Calculated properties

## Cu2InGaO4 (P-3m1), +1.2% biaxial strain in the (0001) plane
DFT (PBE) results
lattice constant a: 3.230 Å
lattice constant c: 11.60 Å
density: 5.953 g/cm³
mean distance to the nearest neighbour: 1.929 Å
shortest distance from O to its first shell of neighbours: 1.859 Å
longest distance from O to its first shell of neighbours: 2.092 Å

## PdCo (Pmmn, orthorhombic), +0.75% (010) biaxial strain
DFT (PBEsol) results
lattice constant a: 2.656 Å
lattice constant b: 3.506 Å
lattice constant c: 5.466 Å
density: 10.79 g/cm³
mean distance to the nearest neighbour: 2.495 Å
shortest distance from Co to its first shell of neighbours: 2.475 Å

## PtCs₂C₂ (P-3m1, trigonal)
DFT (PBEsol) results
lattice constant a: 5.598 Å
lattice constant c: 5.198 Å
density: 5.707 g/cm³
mean distance to the nearest neighbour: 2.214 Å
shortest distance from Cs to its first shell of neighbours: 3.279 Å
longest distance from Cs to its first shell of neighbours: 3.712 Å
lab value: a = 5.63, c = 5.229 Å (diffraction)

## TaNbCN (Pm)
r2SCAN meta-GGA results
lattice constant a: 5.705 Å
lattice constant b: 3.261 Å
lattice constant c: 5.853 Å
density: 9.147 g/cm³
mean distance to the nearest neighbour: 2.034 Å
β of the conventional cell: 90.74 °

## 4H-Ag, +2.4% (0001) biaxial strain
DFT (PBEsol) results
lattice constant a: 2.940 Å
lattice constant c: 9.158 Å
density: 10.45 g/cm³
mean distance to the nearest neighbour: 2.850 Å
shortest distance from Ag to its first shell of neighbours: 2.850 Å
longest distance from Ag to its first shell of neighbours: 2.940 Å
lab value: unstrained Ag (Fm-3m): density 10.49 g/cm³ (at STP); unstrained Ag (P63/mmc): a = 2.886, c = 10 Å (diffraction)

## Al₁₂Ni₃PrEr₄ (R-3m, rhombohedral)
DFT (PBE) results
lattice constant a: 6.159 Å
lattice constant c: 34.20 Å

## Bi₆Te₅Se (P3m1, trigonal), uniaxial [1-100] strain of +1%
PBE+D3(BJ) results
lattice constant a: 4.420 Å
lattice constant c: 23.54 Å
density: 8.272 g/cm³
mean distance to the nearest neighbour: 3.083 Å
shortest distance from Bi to its first shell of neighbours: 3.053 Å
longest distance from Bi to its first shell of neighbours: 3.253 Å

## Zr₂SSe₂Te (P3m1, trigonal), uniaxial [1-100] strain of -2%
PBE+D3(BJ) results
lattice constant a: 3.633 Å
lattice constant c: 25.49 Å
density: 5.624 g/cm³
mean distance to the nearest neighbour: 2.679 Å
shortest distance from Te to its first shell of neighbours: 2.902 Å
longest distance from Te to its first shell of neighbours: 2.964 Å

## TiSiO₄ (Cmmm, orthorhombic), uniaxial [001] strain of +1%
DFT (PBE) results
lattice constant a: 6.268 Å
lattice constant b: 6.348 Å
lattice constant c: 2.833 Å
density: 4.123 g/cm³
mean distance to the nearest neighbour: 1.842 Å
shortest distance from Si to its first shell of neighbours: 1.819 Å

## CrAsCl (P3m1)
rev-vdW-DF2 results
remark: not the ground state
lattice constant a: 3.299 Å
lattice constant c: 6.319 Å
density: 4.528 g/cm³
mean distance to the nearest neighbour: 2.473 Å

## GaInSe₂ (R3m, rhombohedral)
PBE+D3(BJ) results
lattice constant a: 3.894 Å
lattice constant c: 24.42 Å
density: 5.320 g/cm³
mean distance to the nearest neighbour: 2.570 Å

## Zr₃HfO₈ (I-42m, tetragonal), uniaxial [110] strain of -2%
DFT (PBEsol) results
lattice constant a: 5.043 Å
lattice constant c: 10.36 Å
density: 7.317 g/cm³
mean distance to the nearest neighbour: 2.063 Å
shortest distance from O to its first shell of neighbours: 2.052 Å
longest distance from O to its first shell of neighbours: 2.086 Å

## MgSrSe₂ (P4/mmm, tetragonal)
r2SCAN meta-GGA results
lattice constant a: 4.211 Å
lattice constant c: 5.950 Å
density: 4.248 g/cm³
mean distance to the nearest neighbour: 2.975 Å

## Zn₄MgO₅ (I-4, tetragonal)
DFT (PBEsol) results
lattice constant a: 7.208 Å
lattice constant c: 4.559 Å
density: 5.129 g/cm³
mean distance to the nearest neighbour: 1.970 Å

## ZnMg₄O₅ (R-3m, rhombohedral)
DFT (PBE) results
lattice constant a: 3.021 Å
lattice constant c: 36.93 Å
density: 4.140 g/cm³
mean distance to the nearest neighbour: 2.128 Å

## P (Cmce, orthorhombic)
PBE+D3(BJ) results
lattice constant a: 3.328 Å
lattice constant b: 10.19 Å
lattice constant c: 4.159 Å
density: 2.916 g/cm³
mean distance to the nearest neighbour: 2.231 Å
shortest distance from P to its first shell of neighbours: 2.231 Å
lab value: a = 3.32 Å (oC8, on the paper's own axes), density 2.691 g/cm³ (black phosphorus, 293 K)

## Zr₂HfN₃ (I4/mmm, tetragonal), uniaxial [001] strain of +1.6%
DFT (PBEsol) results
lattice constant a: 3.198 Å
lattice constant c: 13.82 Å
density: 9.468 g/cm³
mean distance to the nearest neighbour: 2.249 Å
shortest distance from Hf to its first shell of neighbours: 2.235 Å
longest distance from Hf to its first shell of neighbours: 2.261 Å

## Cu₂SrBaO₄ (Amm2, orthorhombic), uniaxial [100] strain of -1.6%
DFT (PBE) results
lattice constant a: 3.995 Å
lattice constant b: 3.848 Å
lattice constant c: 16.57 Å
density: 5.426 g/cm³
mean distance to the nearest neighbour: 2.088 Å
shortest distance from Cu to its first shell of neighbours: 1.892 Å

## MnFeCo3Ni3 (P-4m2), +1.2% biaxial strain in the (001) plane
DFT (PBEsol) results
lattice constant a: 3.553 Å
lattice constant c: 6.776 Å
density: 8.999 g/cm³
mean distance to the nearest neighbour: 2.441 Å
shortest distance from Ni to its first shell of neighbours: 2.449 Å
longest distance from Ni to its first shell of neighbours: 2.513 Å

## NbPb₂ScO₆ (Amm2, orthorhombic)
r2SCAN meta-GGA results
lattice constant a: 8.063 Å
lattice constant b: 5.841 Å
lattice constant c: 5.947 Å
density: 7.688 g/cm³
mean distance to the nearest neighbour: 2.033 Å
shortest distance from O to its first shell of neighbours: 1.858 Å

## Ga₃InP₄ (Cm, monoclinic)
DFT (PBEsol) results
lattice constant a: 13.01 Å
lattice constant b: 3.916 Å
lattice constant c: 6.802 Å
density: 4.359 g/cm³
mean distance to the nearest neighbour: 2.370 Å
β of the conventional cell: 99.92 °

## HfZrTi2Se8 (Pmm2), -1% biaxial strain in the (001) plane
DFT (PBEsol) results
lattice constant a: 5.119 Å
lattice constant b: 5.120 Å
lattice constant c: 10.56 Å
density: 5.983 g/cm³
mean distance to the nearest neighbour: 2.532 Å
shortest distance from Se to its first shell of neighbours: 2.481 Å

## PtCdPb (F-43m)
DFT (PBE) results
lattice constant a: 6.631 Å
density: 11.72 g/cm³
mean distance to the nearest neighbour: 2.871 Å

## Ge₃Br₂I₄ (P-3m1, trigonal), +2% (0001) biaxial strain
rev-vdW-DF2 results
lattice constant a: 4.254 Å
lattice constant c: 19.85 Å
density: 4.726 g/cm³
mean distance to the nearest neighbour: 2.974 Å
shortest distance from Ge to its first shell of neighbours: 2.881 Å
longest distance from Ge to its first shell of neighbours: 3.022 Å